At the r2SCAN+rVV10 level, Rb₂Sn₂O₃ (space group R3̄m, #166) shows a formation energy of -1.62 eV/atom. According to r2SCAN meta-GGA, Fe₇O₁₂ (space group R3, #146) has a formation energy of -1.49 eV/atom. At the HSE06 with spin-orbit coupling where it matters, averaged at 300 K, over all directions level, CdTc2O8 (space group P-3m1) shows a mean hole mass in HSE06 of 3.62 mₑ. According to r2SCAN meta-GGA, CaZn₂In₂ (space group I4/mmm, #139) has a bulk modulus of 56 GPa. At the r2SCAN+U level, CuBe2O3 (space group P42/mmc) shows a density of 4.45 g/cm³ and an energy above competing phases of 29 meV/atom. At the r2SCAN with independent particles and HSE06's gap level, SiP₄SeCl₂ (space group P1̄, #2) (gap: HSE06, wavelength: 589, thickness: 500) shows a spread of the onset of absorption between polarisations of 1.79 eV, an absorption coefficient at 589 nm of 1.42 per μm, a limiting solar efficiency of a film 500 nm thick of 31.0 % and an electronic permittivity by independent particles of 6.32. According to GGA-PBEsol, Zr₄MoGe₃ (space group P3̄1m, #162) has a phonon-limited resistivity at 300 K along the best direction of 62.60 μΩ cm, a ratio of the highest to the lowest resistivity by direction of 2.36, a phonon-limited resistivity at 77 K by Ziman's formula of 15.62 μΩ cm, a rise of the phonon-limited resistivity with temperature at 300 K of 0.363 % per K, a Drude lifetime of the electrons at 300 K of 10.3 fs and a plasma energy in PBEsol of 2.17 eV. According to r2SCAN meta-GGA, A15 Ti₃Ir has a formation energy of -0.61 eV/atom. According to HSE06+D3, HgI₂ (space group Cmce, #64) (remark: with spin-orbit coupling) has an energy above competing phases of 37 meV/atom. According to r2SCAN meta-GGA, the (112̄0) face of Dy₆Ga₃Sn₇ (space group P6̄, #174) has a surface energy of 0.97 J/m2. According to Ziman's formula (on r2SCAN's electron-phonon coupling, with PBEsol's spin-orbit correction), ScPt₂Al (space group P6₃/mmc, #194) (spin-orbit: if heavy) has a rise of the phonon-limited resistivity with temperature at 300 K in r2SCAN, with any correction for spin-orbit coupling of 0.367 % per K. According to r2SCAN meta-GGA, the (100) face of Ag₂AuCrS₄ (space group Pbam, #55) has an ionization potential of 5.64 eV. At the r2SCAN meta-GGA level, Al₂B₅ (space group R3̄m, #166) shows a density of 3.00 g/cm³, an energy above competing phases of 369 meV/atom, a cohesive energy of 5.14 eV/atom and a states at Fermi level of 0.16 per eV per atom. At the r2SCAN meta-GGA level, γ-BiB3O6 (space group P21/c) shows a volume of 9.6 Å³/atom. In the lab, BiB3O6 (C2) shows a volume of 11.13 Å³/atom (diffraction). At the r2SCAN meta-GGA level, CoGe (space group Pnma, #62) (spin-restricted) shows a density of 8.52 g/cm³, a cohesive energy of 4.35 eV/atom and a states at Fermi level of 0.729 per eV per atom. Experimentally, CoGe (Ni3Sn4 type, C2/m) has a density of 8.24 g/cm³ (pycnometric). According to r2SCAN+rVV10, CsCdP (space group I4₁/acd, #142) has a formation energy of -0.44 eV/atom.